DFT results

With WC, we obtain for sphalerite-type CdTe (biaxial ε∥ = -2.4%, (001) plane) a V/N of 33.3 Å³ per atom. Measurements on unstrained CdTe (F-43m) find a volume of 34.01 Å³/atom (diffraction).
With optB86b-vdW, we obtain for GaBAsSb [R3m] a ΔHf of 0.08 eV per atom.
Calculations on a freestanding sheet of ordered Sn0.5Ge0.5Bi2Se4 (isotropic in-plane strain of -1.2%) with LDA (remark: doubtful: the gap is so narrow that the bands may be crossed or inverted) yield a theoretical minimum vertical band gap of 0.327 eV.
With PBEsol, we obtain for rhombohedral ordered Si0.5Ge0.5 [R3m, rhombohedral] (+2.4% (0001) biaxial strain, out-of-plane dimension fixed) an energy relative to the unstrained structure of 15.03 meV/atom and an average in-plane stress (tensile positive) of 4.453 GPa.
With r2SCAN, we obtain for tetragonal ZnV2O4 [I4_1/a, tetragonal] a total magnetic moment per atom of 0.57 μB/atom.
With PBE, we obtain for trigonal YGa2N3 [P-3m1, trigonal] a directional harmonic mean hole mass ⟨1/mh*⟩⁻¹ of 0.685 m_0, an arithmetic mean of the Voigt and Reuss shear moduli of 73.03 GPa, a VRH Young's modulus of 192.5 GPa, an elastic tensor component C11 of 322.3 GPa and an elastic tensor component C12 of 123.8 GPa.
Calculations on tetragonal ordered In0.5Al0.5P [P-4m2, tetragonal] (+2% (001) biaxial strain, out-of-plane dimension fixed) with HSE06@PBE yield a theoretical band gap of 2.14 eV. When In0.5Al0.5P (alloy, F-43m) is measured, the smallest direct gap is 2.69 eV (film, 5 K).
Calculations on rhombohedral WVS4 [R3m, rhombohedral] with PBE+D3(BJ) yield a ρ of 5.990 g/cm^3, an average nearest-neighbor distance ⟨dNN⟩ of 2.372 Å, a cell length a of 3.150 Å, a c-axis length of 35.13 Å and an average nearest-neighbor distance at the 6-coordinate V site of 2.341 Å.
Calculations on PtFe [Pm-3m] (on the lattice of NiFe) with LDA (remark: doubtful) yield a total magnetic moment per atom of 1.09 μB/atom. When unstrained PtFe (P4/mmm) is measured, the saturation moment per atom is 1.7 μB (magnetization).
With PET-OMat-S (machine-learned potential), we obtain for tetragonal ordered In0.25Ga0.25Al0.5N [P-42m, tetragonal] a V/N of 12.1 Å³ per atom.
With PBE, we obtain for rhombohedral InAl2P3 [R3, rhombohedral] a V/N of 22.5 Å³ per atom.
Calculations on orthorhombic Li3VO4 [Pmn2_1, orthorhombic] with SevenNet-0 (machine-learned potential) yield a V/N of 11.1 Å³ per atom. Experimentally, Li3VO4 (Pmn21) has a volume of 10.65 Å³/atom (diffraction).
With LDA, we obtain for trigonal YGaAl2N4 [P3m1, trigonal] (at the lattice parameters of InGaAl2N4) a theoretical band gap of 2.08 eV.
With PBE+D3(BJ), we obtain for 3R-MoS2 [R3m, rhombohedral] (+2.4% strain along [11-20], no Poisson relaxation) an average nearest-neighbor distance ⟨dNN⟩ of 2.398 Å, a d_min(S–first shell) of 2.397 Å and a distance from S to its farthest first-shell neighbor of 2.414 Å.
With PBEsol, we obtain for hexagonal Na2Be3S4 [P-6m2, hexagonal] a theoretical minimum vertical band gap of 2.341 eV.
With PBE+D3(BJ), we obtain for WSTe [P-6m2] (+2.4% biaxial strain in the (0001) plane) a minimum optical phonon frequency ω_min at the Γ point (imaginary modes negative) of 28.79 cm⁻¹.